First-principles data

AlInB4N2Sb4 in Cm
functional: MACE-MPA-0 (machine-learned potential)
E_f: 0.10 eV per atom

TlCO2H in Pnna, (001) surface, 11.7 Å film
functional: GGA-PBEsol
valence band maximum below the vacuum level: 6.25 eV

Rh7Ni in Fm-3m, zinc substituting for nickel (ZnNi), 1 in 4
functional: SevenNet-0 (machine-learned potential)
substitution energy: -0.72 eV

Li2ZrO3(1 0 0) slab in Cmmm, 8.4 Å film
functional: HSE
theoretical direct gap E_g,dir: 5.614 eV
lab value: bulk Li2ZrO3 (C2/c): smallest direct gap 5.5 eV (powder, UV-vis diffuse reflectance)

Na2MnH6 in Fm-3m
functional: r²SCAN
electron effective mass: 1.45 m_e

chalcopyrite CuInTe2, tantalum substituting for indium (TaIn), 1 in 8
functional: r2SCAN+rVV10
M_tot per cell: 2 Bohr magnetons
largest atomic spin magnetic moment: 1.266 Bohr magnetons

Hf3IrAl3Si2(10-10) slab in P-62m, 22.7 Å film
functional: GGA-PBEsol
N(E) within ~0.2 eV of E_F: 0.604 states/eV per atom

Sc4TaPN4 in Immm
functional: GGA-PBEsol
N(E) within ~0.4 eV of E_F: 0.213 states/eV per atom
mixing energy relative to Sc4TaN5 and Sc4TaP5 in the Immm structure: 177.8 meV atom⁻¹

A15 Nb3Si in Pm-3n, Re substituting for Nb, 1 in 24
functional: r²SCAN
N(E) within ~0.4 eV of E_F: 0.947 states/eV per atom

ScZr5N6 in C2/m, oxygen substituting for nitrogen (ON) (site 1 of 2), 1 in 18
functional: r²SCAN
substitution energy: -1.55 eV

LaIrRhSnP in P4/nmm, neutral lanthanum vacancy (VLa), 30-atom cell
functional: r²SCAN
N(E) within ~0.4 eV of E_F: 0.466 states/eV per atom

Pd2Ag7 in P-31m
functional: SG4
remark: doubtful
N(E) within ~0.4 eV of E_F: 0.362 states/eV per atom

VW4CN4 in P3m1, phosphorus substituting for nitrogen (P_N) (site 4 of 4), 1 in 16
functional: r²SCAN
N(E) within ~0.4 eV of E_F: 0.355 states/eV per atom

Ta3W2Mo3 in R-3m, neutral B interstitial, 32-atom cell
functional: HISS
N(E) within ~0.4 eV of E_F: 0.436 states/eV per atom

HfTiGe4(0 1 0) slab in Amm2, 7.4 Å film
functional: vdW-DF2
remark: doubtful: it includes the strain energy of another functional's geometry
surface energy per unit area: 0.97 J/m2

tetra-auricupride (AuCu)
functional: SevenNet-0 (machine-learned potential)
volume per atom: 15.0 A^3/atom
lab value: volume 14.39 Å³/atom (diffraction)